{"formula": "trigonal BiSnCu2", "sg": "P3m1, no. 156", "xc": "GGA-PBEsol", "volume [Å³/atom]": 19.6}
{"formula": "rhombohedral In7Te10", "sg": "R32, no. 155", "xc": "GGA-PBEsol", "volume [Å³/atom]": 35.4, "measured": "volume = 35.52 Å³/atom (diffraction)"}
{"formula": "rhombohedral HfMg2GeO6", "sg": "R3, no. 146", "case": "ordering with R3 symmetry, 54% of pairs unlike", "xc": "MACE-MPA-0 (machine-learned potential)", "volume [Å³/atom]": 10.8}
{"formula": "trigonal NbZrHf2S8", "sg": "P3m1, no. 156", "xc": "rev-vdW-DF2", "volume [Å³/atom]": 21.4}
{"formula": "cubic Fe13Ge3", "sg": "Pm-3m, no. 221", "case": "-0.75% biaxial strain parallel to (001)", "xc": "MACE-MPA-0 (machine-learned potential)", "volume [Å³/atom]": 11.9}
{"formula": "cubic Sc6Mg2O", "sg": "Fm-3m, no. 225", "xc": "LDA", "volume [Å³/atom]": 19.5}
{"formula": "tetragonal TlNi5As", "sg": "P4/mmm, no. 123", "xc": "LAK", "volume [Å³/atom]": 13.8}
{"formula": "cubic BiLiCs2Cl6", "sg": "Fm-3m, no. 225", "xc": "HSE", "volume [Å³/atom]": 30.3}
{"formula": "rhombohedral NiCoMn5", "sg": "R3m, no. 160", "xc": "PET-OMat-S (machine-learned potential)", "volume [Å³/atom]": 10.9}
{"formula": "tetragonal Dy2La2Ge2O", "sg": "I4/mmm, no. 139", "xc": "SevenNet-0 (machine-learned potential)", "volume [Å³/atom]": 24.6}
{"formula": "cubic Ag3Pt", "sg": "Pm-3m, no. 221", "xc": "LDA", "volume [Å³/atom]": 15.6}
{"formula": "orthorhombic nickel monosilicide", "sg": "Pnma, no. 62", "xc": "r²SCAN", "volume [Å³/atom]": 11.9, "measured": "volume = 12.09 Å³/atom (diffraction)"}